{"compound": "LaMnTiGe2", "space_group": "I-4m2, tetragonal", "system": "(100)-oriented surface, thickness t = 8.1 Å", "method": "PBEsol", "remark": "doubtful", "average distance from each atom to its closest neighbor [Å]": 2.614, "distance between the top and bottom atomic planes of the slab [Å]": 6.288, "shortest interatomic distance [Å]": 2.444}
{"compound": "B20 RuSi", "method": "HSE06", "calculated widest DOS gap near the Fermi level E_F [eV]": 0.767, "calculated occupied-unoccupied gap [eV]": 0.767, "experiment": "band gap 0.31 eV (activated resistivity)"}